Computed values

compound & symmetry & system & functional & result & measured \\
\hline
Pb4SnS3Se2 & I4mm, #107 & ε = +1% along [100], all other strain components zero & PBEsol & strain-induced change in total energy 0.726 meV per atom; uniaxial normal stress (compression negative) 0.936 GPa & - \\
PbWSe4 (lead tungsten selenide) & P2/m, #10 & constrained to the SnWSe4 lattice & rev-vdW-DF2 & average nearest-neighbour interatomic distance 2.583 angstrom; mean distance between the lead site and the 6 closest atoms 2.884 angstrom & - \\
alpha-germanium nitride & - & - & PBE & ΔHf 0.0 eV per atom & Ge3N4 (phase not stated): formation enthalpy -15.1 kcal/mol, or -0.0935 eV/atom (298 K) \\
GaInAlN3 (gallium indium aluminum nitride) & Imm2, #44 & - & r2SCAN & ρ_calc 6.876 g/cm³; average nearest-neighbour interatomic distance 2.071 angstrom; lattice constant a 3.037 angstrom; cell parameter along the b axis 4.373 angstrom; length of lattice vector c 9.220 angstrom; mean distance between the gallium site and the 6 closest atoms 2.159 angstrom & - \\
rock-salt ZrN & Fm-3m & at 4 GPa & PBEsol & volume per atom 12 Å3/atom & ZrN (Fm-3m) at ambient pressure: volume 11.99 Å³/atom (diffraction) \\
GeBi4Te7 & P-3m1, #164 & biaxial ε∥ = +3%, (0001) plane & vdW-DF-cx & strain-induced change in total energy 12.22 meV per atom; ⟨σ∥⟩ (tension positive) 1.808 GPa & - \\
Co3Ir2Si10 & R-3m & -1.6% biaxial strain in the (010) plane & r2SCAN & N(E) within ~0.4 eV of EF 0.299 states/eV per atom; strain-induced change in total energy 6.910 meV per atom; ⟨σ∥⟩ (tension positive) -5.104 GPa & - \\
ordered NiGe0.125Si0.875 & Cm, #8 & -1.5% (001) biaxial strain, out-of-plane dimension fixed & LDA & N(E) within ~0.4 eV of EF 0.269 states/eV per atom & - \\